Within ωB97X, O1 S1 Y1 (space group Cmce) is found to have a calculated smallest valence-to-conduction band gap at the same k-point of 8.113 eV.
Within DFT (PBEsol), zirconium tantalum carbide (ZrTaC) (space group C2/m) is found to have an average volume per atom of 15.1 Å³ per atom.
Within HSE06+D3(BJ), Cl1 I1 Sb2 Se2 (space group C2/m) is found to have a conduction-band effective mass of 0.25 m0.
Ge4Sn (space group C2/m) was studied in DFT (PBEsol), where its average volume per atom equals 25.1 Å³ per atom.
Within DFT (PBEsol), Sb2 Se3 Sn2 Te2 (space group Cm) is found to have a formation energy from the elements of -0.23 eV atom⁻¹.
Within DFT-LDA, zinc gallium silicide (ZnGa3Si4) (space group Imm2) (remark: doubtful: it includes the strain energy of another functional's geometry) is found to have a formation energy from the elements of 0.27 eV atom⁻¹.
Within r2SCAN meta-GGA, scandium bismuth vanadium oxide (ScBiV2O8) (space group I-4m2) is found to have a formation energy from the elements of -2.63 eV atom⁻¹.
magnesium iron fluoride (MgFeF6) (space group R-3) (+1.6% biaxial strain in the (0001) plane) was studied in r2SCAN meta-GGA (remark: without LO-TO splitting), where its ω_max(Γ) equals 617 cm⁻¹.
Experiment gives unstrained Sr2Nb2O7 (layered perovskite, Cmc21) a band gap of 3.9 eV. Within DFT-LDA, strontium pyroniobate (Sr2Nb2O7) (space group C2/m) (on the lattice of Ca2Nb2O7) is found to have a calculated energy band gap of 4.02 eV.
Within HSE06 hybrid DFT, Eu2FeH6 (space group Fm-3m) (-1% biaxial strain in the (001) plane) is found to have an average volume per atom of 10.8 Å³ per atom.
Ba2NiLi intermetallic (space group R3m) was studied in HSE06 hybrid DFT, where its average volume per atom equals 37.7 Å³ per atom.
SrCaTi2N4 (space group P4mm) was studied in r2SCAN meta-GGA, where its hole eff. mass (directional harmonic avg.) equals 0.447 m0.
Zr2TaRu6In3 (space group Cmmm) was studied in AM05, where its average DOS within approximately ±0.4 eV of the Fermi level equals 0.577 states/eV per atom.
Within PET-OMAD-S (machine-learned potential), yttrium platinum boride (YPt3B) (space group P4mm) is found to have an elastic constant C44 of 49.03 GPa, a ν_H of 0.359, a polycrystalline longitudinal sound velocity of 4.274 km/s, an isotropic aggregate V_S of 2.003 km/s and an elastic Debye temperature θ_D of 269.4 K.
Within PBEsol+U, HgMg3STe3 (space group P3m1) is found to have a hole eff. mass (directional harmonic avg.) of 0.203 m0.
Al3PSb2 (space group I-4m2) (-1% biaxial strain in the (110) plane) was studied in vdW-DF-C09, where its E_strained − E_unstrained equals 1.508 meV atom⁻¹ and its average in-plane normal stress (+ tensile, − compressive) equals -0.939 GPa.
Ba1 In2 Se2 Te2 (space group C2) was studied in r2SCAN meta-GGA (remark: doubtful), where its conduction-band effective mass equals 0.34 m0.
Within r2SCAN meta-GGA, In5Br3I2 (space group C2/m) is found to have a mean bond length at the In site for 6-fold coordination of 3.410 Å.
Within HSE06 hybrid DFT, O2 Sb2 Se1 (space group I4/mmm) is found to have a formation energy from the elements of -0.76 eV atom⁻¹.
yttrium manganese tin silicide (Y2Mn4SnSi3) (space group Amm2) was studied in DFT (PBEsol), where its average volume per atom equals 16.3 Å³ per atom.
Ge1 Si5 Ta1 Ti2 (space group C2) was studied in optB88-vdW, where its average volume per atom equals 14.9 Å³ per atom.
AgBS2 (space group Cc) (at 4 GPa) was studied in r2SCAN meta-GGA, where its average volume per atom equals 17.7 Å³ per atom.
Ca2CoPt3 intermetallic (space group R-3m) was studied in HSE06 hybrid DFT (remark: not the ground state), where its net magnetization equals 0.32 μB/atom.
silver thallium bismuth oxide (Ag3Tl2BiO6) (space group C2/m) was studied in HSE06 hybrid DFT, where its calculated energy band gap equals 2.09 eV.
Experiment gives ZnTe (F-43m) an electronic permittivity of 7.28. Experiment gives ZnTe (cubic, point group -43m, F-43m) a refractive index of 3.06 (single crystal, at 589 nm). ZnTe (space group P3m1) was studied in r2SCAN+D3(BJ), where its average electronic part of the relative permittivity equals 7.753 and its polarization-averaged long-wavelength refractive index equals 2.784.
TaMo5 intermetallic (space group Cmmm) was studied in r2SCAN+D3(BJ)-ATM, where its average volume per atom equals 15.9 Å³ per atom.
lanthanum yttrium silver telluride (La3YAg4Te8) (space group P1) was studied in HISS, where its conduction-band effective mass equals 0.55 m0.
C1 Cl1 O2 Pb1 (space group C2/m) (+2% biaxial strain in the (010) plane, other dimensions held) was studied in MN15, where its calculated smallest valence-to-conduction band gap at the same k-point equals 6.239 eV.
C1 N1 Ti3 W1 (space group Amm2) was studied in HSE06 hybrid DFT, where its average DOS within approximately ±0.2 eV of the Fermi level equals 0.395 states/eV per atom.
Within DFT (PBEsol), Ba2 Br2 F1 H1 (space group P-4m2) is found to have an average volume per atom of 24.2 Å³ per atom.
Within DFT (PBEsol), potassium indium oxide (KInO2) (space group Pna21) is found to have a conduction-band effective mass of 0.35 m0.
Ti2WAl3 intermetallic (space group Cmmm) was studied in HSE06 hybrid DFT (remark: without LO-TO splitting), where its ω_max(Γ) equals 346 cm⁻¹.